DFT results

We ran PET-OMat-S (machine-learned potential) on ZnAsS (space group Pnma) and found that its shear modulus (Hill average) is 19.26 GPa, its Young's modulus (Hill average) is 50.04 GPa, its Poisson's ratio (Hill average) is 0.299, its longitudinal speed of sound in a polycrystal is 3.999 km/s, its transverse speed of sound in a polycrystal is 2.141 km/s and its elastic Debye temperature is 251.4 K.
When CeLaCo2Si2 (space group P4mm) is calculated with PET-OMat-S (machine-learned potential), the shear modulus (Hill average) is 51.03 GPa, the Young's modulus (Hill average) is 125.4 GPa, the elastic constant C11 is 152.0 GPa, the elastic constant C12 is 37.79 GPa, the elastic constant C13 is 48.08 GPa and the elastic constant C33 is 123.3 GPa.
When B2 CoFe is calculated with EAM (force field), the shear modulus (Hill average) is 68.39 GPa, the Young's modulus (Hill average) is 183.0 GPa, the elastic constant C11 is 221.9 GPa, the elastic constant C12 is 171.0 GPa, the elastic constant C44 is 129.1 GPa and the Poisson's ratio (Hill average) is 0.338.
When Al2Ga5InTe8 (space group P3m1) is calculated with PET-OMAD-S+D3(BJ) (machine-learned potential), the shear modulus (Hill average) is 19.41 GPa, the Young's modulus (Hill average) is 48.98 GPa, the elastic constant C11 is 72.24 GPa, the elastic constant C12 is 23.82 GPa, the elastic constant C13 is 16.32 GPa and the elastic constant C33 is 55.23 GPa.
In experiments on ZrMo2 (Fd-3m), the shear modulus is 66.1 GPa (C15 Laves, polycrystal, corrected for porosity, sample contains 5% Mo, pulse-echo ultrasound). We ran PET-OMat-S (machine-learned potential) on C15 ZrMo2 (space group Fd-3m) and found that its shear modulus (Hill average) is 55.43 GPa, its Young's modulus (Hill average) is 151.0 GPa, its elastic constant C11 is 249.5 GPa, its elastic constant C12 is 149.5 GPa, its elastic constant C44 is 59.39 GPa and its Poisson's ratio (Hill average) is 0.362.
When Co2OS (space group P3m1) is calculated with MACE-MPA-0 (machine-learned potential) (remark: doubtful: it relaxed to a cell whose proportions differ from the given one's by over 8%), the shear modulus (Hill average) is 21.37 GPa, the Young's modulus (Hill average) is 58.30 GPa, the elastic constant C11 is 97.23 GPa, the elastic constant C12 is 54.72 GPa, the elastic constant C13 is 59.29 GPa and the elastic constant C33 is 105.2 GPa.
We ran PET-OMat-S (machine-learned potential) on Al10NbW (space group P312) and found that its shear modulus (Hill average) is 90.93 GPa, its Young's modulus (Hill average) is 213.8 GPa, its elastic constant C11 is 211.8 GPa, its elastic constant C12 is 45.62 GPa, its elastic constant C13 is 60.78 GPa and its elastic constant C33 is 232.6 GPa.
When Bi (R-3m) is measured, the Poisson's ratio is 0.33 (polycrystal, 295 K). When Bi (rhombohedral, R-3m) is measured, the shear modulus is 12.4 GPa and the Young's modulus is 32 GPa. When simple cubic Bi (space group Pm-3m) is calculated with SevenNet-0 (machine-learned potential), the shear modulus (Hill average) is 20.49 GPa, the Young's modulus (Hill average) is 53.05 GPa, the elastic constant C11 is 110.3 GPa, the elastic constant C12 is 9.37 GPa, the elastic constant C44 is 10.04 GPa and the Poisson's ratio (Hill average) is 0.294.
We ran MACE-MPA-0 (machine-learned potential) on Fe2BSb (space group P2_1) and found that its shear modulus (Hill average) is 33.57 GPa, its Young's modulus (Hill average) is 91.24 GPa, its Poisson's ratio (Hill average) is 0.359, its longitudinal speed of sound in a polycrystal is 4.575 km/s, its transverse speed of sound in a polycrystal is 2.145 km/s and its elastic Debye temperature is 299.0 K.
We ran PBEsol on Cu3Ni (space group Pm-3m) (remark: doubtful) and found that its shear modulus (Hill average) is 59.91 GPa, its Young's modulus (Hill average) is 161.9 GPa, its elastic constant C11 is 219.1 GPa, its elastic constant C12 is 162.5 GPa, its Poisson's ratio (Hill average) is 0.351 and its longitudinal speed of sound in a polycrystal is 5.282 km/s.
Measurements on GaSb (F-43m) find a shear modulus of 34 GPa (polycrystal, 298 K), a Young's modulus of 88 GPa (zincblende, isotropic polycrystal average), a C11 of 88.34 GPa (single crystal, 300 K), a C12 of 40.3 GPa (at 298 K, from ultrasonic wave velocities), a C44 of 43.2 GPa (zinc blende, 300 K) and a Poisson's ratio of 0.248 (isotropic average of measured elastic constants). When cubic GaSb is calculated with vdW-DF-cx, the shear modulus (Hill average) is 29.12 GPa, the Young's modulus (Hill average) is 73.23 GPa, the elastic constant C11 is 77.50 GPa, the elastic constant C12 is 36.66 GPa, the elastic constant C44 is 36.94 GPa and the Poisson's ratio (Hill average) is 0.257.
We ran GFN1-xTB (tight binding) on In6N5P (space group Cm) and found that its shear modulus (Hill average) is 23.80 GPa and its Young's modulus (Hill average) is 64.28 GPa.
When Co4WTi (space group F-43m) is calculated with EAM (force field), the shear modulus (Hill average) is 75.81 GPa, the Young's modulus (Hill average) is 201.2 GPa, the elastic constant C11 is 273.3 GPa, the elastic constant C12 is 154.1 GPa and the elastic constant C44 is 89.05 GPa.
When InV3N4 (space group Pm-3m) is calculated with MACE-MPA-0 (machine-learned potential) (remark: not the ground state), the shear modulus (Hill average) is 63.06 GPa, the Young's modulus (Hill average) is 172.8 GPa, the elastic constant C11 is 310.6 GPa, the elastic constant C12 is 176.7 GPa, the elastic constant C44 is 60.58 GPa and the Poisson's ratio (Hill average) is 0.370.
We ran GFN1-xTB (tight binding) on Al3GaIn2P6 (space group Cm) and found that its shear modulus (Hill average) is 32.53 GPa and its Young's modulus (Hill average) is 84.47 GPa.
We ran MACE-MPA-0 (machine-learned potential) on vacancy-ordered double perovskite Rb2SeBr6 (space group Fm-3m) and found that its shear modulus (Hill average) is 4.89 GPa, its Young's modulus (Hill average) is 12.74 GPa, its elastic constant C11 is 15.55 GPa, its elastic constant C12 is 8.37 GPa, its elastic constant C44 is 6.01 GPa and its Poisson's ratio (Hill average) is 0.303.
When Pt3Pd4NiSi8 (space group Pm) is calculated with MACE-MPA-0 (machine-learned potential), the shear modulus (Hill average) is 64.62 GPa, the Young's modulus (Hill average) is 170.7 GPa, the Poisson's ratio (Hill average) is 0.321, the longitudinal speed of sound in a polycrystal is 5.165 km/s, the transverse speed of sound in a polycrystal is 2.653 km/s and the elastic Debye temperature is 361.7 K.
We ran GFN1-xTB (tight binding) on ZnHgPb6Se8 (space group P2/m) and found that its shear modulus (Hill average) is 29.70 GPa and its Young's modulus (Hill average) is 79.41 GPa.
We ran PBE on Cd2HgSeTe2 (space group I-4m2) (remark: doubtful) and found that its shear modulus (Hill average) is 12.95 GPa, its Young's modulus (Hill average) is 34.87 GPa, its elastic constant C11 is 58.80 GPa, its elastic constant C12 is 23.12 GPa, its elastic constant C13 is 32.18 GPa and its elastic constant C33 is 47.37 GPa.
We ran PET-OMat-S (machine-learned potential) on IrPtCo2Si4 (space group Pm) and found that its shear modulus (Hill average) is 85.18 GPa and its Young's modulus (Hill average) is 221.9 GPa.
When TiTaW2 (space group Pmmm) is calculated with EAM (force field), the shear modulus (Hill average) is 95.96 GPa, the Young's modulus (Hill average) is 249.7 GPa, the Poisson's ratio (Hill average) is 0.301, the longitudinal speed of sound in a polycrystal is 4.773 km/s, the transverse speed of sound in a polycrystal is 2.546 km/s and the elastic Debye temperature is 331.1 K.
When RuFeTe4 (space group P2/m) is calculated with MACE-MPA-0 (machine-learned potential), the shear modulus (Hill average) is 64.89 GPa, the Young's modulus (Hill average) is 157.6 GPa, the Poisson's ratio (Hill average) is 0.214, the longitudinal speed of sound in a polycrystal is 4.657 km/s, the transverse speed of sound in a polycrystal is 2.810 km/s and the elastic Debye temperature is 327.8 K.
Measurements on NiSi (Pnma) find a Young's modulus of 132 GPa (average for polycrystalline thin film). When B20 NiSi is calculated with MACE-MPA-0 (machine-learned potential), the shear modulus (Hill average) is 65.34 GPa, the Young's modulus (Hill average) is 175.7 GPa, the elastic constant C11 is 271.4 GPa, the elastic constant C12 is 146.9 GPa and the elastic constant C44 is 67.47 GPa.
We ran MACE-MPA-0 (machine-learned potential) on CrZrNbN3 (space group P3m1) and found that its shear modulus (Hill average) is 103.7 GPa, its Young's modulus (Hill average) is 274.2 GPa, its elastic constant C11 is 400.8 GPa, its elastic constant C12 is 196.1 GPa, its elastic constant C13 is 193.6 GPa and its elastic constant C33 is 347.4 GPa.
When B6N5P (space group P-6m2) is calculated with MACE-MPA-0+D3(BJ) (machine-learned potential), the shear modulus (Hill average) is 61.27 GPa, the Young's modulus (Hill average) is 162.5 GPa, the elastic constant C11 is 721.2 GPa, the elastic constant C12 is 348.2 GPa, the elastic constant C13 is 10.06 GPa and the elastic constant C33 is 67.11 GPa.
When Ti3CoSi3Ge (space group Pm) is calculated with PET-OMat-S (machine-learned potential), the shear modulus (Hill average) is 61.19 GPa and the Young's modulus (Hill average) is 160.2 GPa.
As measured, unstrained AlSb (F-43m) has a shear modulus of 33 GPa (polycrystal, 298 K), a Young's modulus of 83 GPa (polycrystal, 298 K) and a C44 of 41.5 GPa (single crystal, 298 K, adiabatic). As measured, unstrained AlSb (cubic ZnS structure, F-43m) has a C12 of 44.3 GPa. As measured, unstrained AlSb (sphalerite, F-43m) has a C11 of 89.39 GPa (300 K, ultrasonic wave propagation). When AlSb (space group F-43m) (on the lattice of GaSb) is calculated with rev-vdW-DF2, the shear modulus (Hill average) is 28.91 GPa, the Young's modulus (Hill average) is 72.59 GPa, the elastic constant C11 is 76.56 GPa, the elastic constant C12 is 35.93 GPa and the elastic constant C44 is 36.62 GPa.
When W2HfSi6 (space group C2/m) is calculated with PET-OMat-S (machine-learned potential), the shear modulus (Hill average) is 127.7 GPa, the Young's modulus (Hill average) is 307.4 GPa, the Poisson's ratio (Hill average) is 0.204, the longitudinal speed of sound in a polycrystal is 6.148 km/s, the transverse speed of sound in a polycrystal is 3.750 km/s and the elastic Debye temperature is 505.4 K.
When ordered Sn0.5Ge1.5Pb (space group I-4m2) is calculated with MACE-MPA-0 (machine-learned potential), the shear modulus (Hill average) is 13.35 GPa, the Young's modulus (Hill average) is 35.40 GPa, the elastic constant C11 is 55.67 GPa, the elastic constant C12 is 18.12 GPa, the elastic constant C13 is 27.85 GPa and the elastic constant C33 is 45.33 GPa.
We ran PET-OMAD-S (machine-learned potential) on Al2Cu4Pt (space group R3m) and found that its shear modulus (Hill average) is 59.63 GPa, its Young's modulus (Hill average) is 156.5 GPa, its elastic constant C11 is 218.3 GPa, its elastic constant C12 is 103.3 GPa, its elastic constant C13 is 92.79 GPa and its elastic constant C33 is 233.4 GPa.
We ran PET-OMAD-S (machine-learned potential) on WNb2TaO8 (space group Cmm2) and found that its shear modulus (Hill average) is 101.4 GPa, its Young's modulus (Hill average) is 267.9 GPa, its Poisson's ratio (Hill average) is 0.322, its longitudinal speed of sound in a polycrystal is 6.888 km/s, its transverse speed of sound in a polycrystal is 3.533 km/s and its elastic Debye temperature is 521.0 K.
We ran PET-OMat-S (machine-learned potential) on NiCo2Ir (space group R-3m) (remark: not the ground state) and found that its shear modulus (Hill average) is 115.5 GPa, its Young's modulus (Hill average) is 291.3 GPa, its elastic constant C11 is 408.5 GPa, its elastic constant C12 is 130.8 GPa, its elastic constant C13 is 94.73 GPa and its elastic constant C33 is 375.0 GPa.